DFT results

PET-OMAD-S (machine-learned potential) gives Co$_{6}$SiGe$_{3}$ (space group Cm, #8) (-3.6% strain applied along the [001] axis) a V/N of 11.9 Å³/atom.
SevenNet-l3i5 (machine-learned potential) gives LaBi2 (space group P4/nmm) (remark: doubtful: it relaxed to a cell whose proportions differ from the given one's by over 8%) a V/N of 34.2 Å³/atom.
r²SCAN predicts that Pb$_{3}$Sn$_{3}$Se$_{5}$Te (space group P3m1, #156) has a V/N of 29.2 Å³/atom.
GGA-PBEsol predicts that PuSe (space group Pm-3m) has a V/N of 21.7 Å³/atom. Experiment gives PuSe (Fm-3m) a volume of 24.05 Å³/atom (diffraction).
GGA-PBEsol gives MoLiPO (space group Pmma, #51) a V/N of 14.1 Å³/atom.
SevenNet-0 (machine-learned potential) gives Ir$_{4}$Sb$_{4}$SeS$_{3}$ (space group R3, #146) a V/N of 19.3 Å³/atom.
rev-vdW-DF2 predicts that SnHf$_{2}$S$_{4}$Se$_{2}$ (space group P3m1, #156) has a V/N of 23.4 Å³/atom.
BEEF-vdW gives InCo$_{2}$Ge (space group Fm$\bar{3}$m, #225) a V/N of 14.1 Å³/atom.
rSCAN predicts that rock salt lead sulfide has a V/N of 26.5 Å³/atom. In experiments on it, the volume is 25.91 Å³/atom (150 K, diffraction).
GGA-PBEsol predicts that SnZnPb$_{2}$Te$_{4}$ (space group P2/m, #10) has a V/N of 30.0 Å³/atom.
GGA-PBEsol gives RuNiAl2 (space group P4/mmm) (+3% biaxial strain in the (100) plane) a V/N of 13.0 Å³/atom.
GGA-PBEsol gives YTiF6 (space group Fm-3m) (+1% biaxial strain in the (110) plane) a V/N of 17.7 Å³/atom.
r2SCAN+D4 gives Cu$_{5}$Ag$_{2}$ (space group I4/mmm, #139) (initialized in the I4/mmm phase) a V/N of 13.0 Å³/atom.
vdW-DF2 predicts that GeC (space group P63/mmc) (-3.6% uniaxial strain along [0001]) has a V/N of 17.9 Å³/atom.
GGA-PBEsol gives NbPt3 (space group P21/m) (at 5 GPa) a V/N of 15.1 Å³/atom. Measurements on NbPt3 (P21/m) at ambient pressure find a volume of 15.35 Å³/atom (diffraction).
r²SCAN predicts that MgScInSiO6 (space group R3) has a V/N of 10.2 Å³/atom.
BEEF-vdW gives Cu$_{2}$La$_{2}$O$_{5}$ (space group P4$_{2}$/m, #84) a V/N of 14.1 Å³/atom. When Cu2La2O5 (Pbam) is measured, the volume is 12.53 Å³/atom (diffraction).
r²SCAN gives Cu$_{3}$AsS$_{4}$ (space group I$\bar{4}$2m, #121) (under biaxial strain of +1.2% in the (100) plane) a V/N of 18.3 Å³/atom. Measurements on unstrained Cu3AsS4 (Pmn21) find a volume of 18.37 Å³/atom (diffraction).
r²SCAN predicts that Sr$_{3}$SiO (space group Imma, #74) (under biaxial strain of -0.5% in the (100) plane) has a V/N of 25.5 Å³/atom. Experiment gives unstrained Sr3SiO (Pnma) a volume of 25.54 Å³/atom (diffraction).
PET-OMat-S (machine-learned potential) predicts that lead zinc tungstate (space group Fm$\bar{3}$m, #225) has a V/N of 13.3 Å³/atom.
GGA-PBEsol gives Al$_{3}$Ga$_{4}$P$_{2}$As$_{5}$ (space group Imm2, #44) a V/N of 22.0 Å³/atom.
GGA-PBEsol predicts that Mg2Zn3S5 (space group Imm2) (-0.5% uniaxial strain along [010]) has a V/N of 20.5 Å³/atom.
HSE06+D3(BJ) gives C4H10Se (space group P1) a V/N of 9.5 Å³/atom.
PET-MAD-S 1.6 (machine-learned potential) gives C40 chromium disilicide (space group P6$_{2}$22, #180) (under biaxial strain of -0.75% in the (0001) plane) a V/N of 11.5 Å³/atom. Experiment gives unstrained CrSi2 (P6422) a volume of 12.02 Å³/atom (diffraction).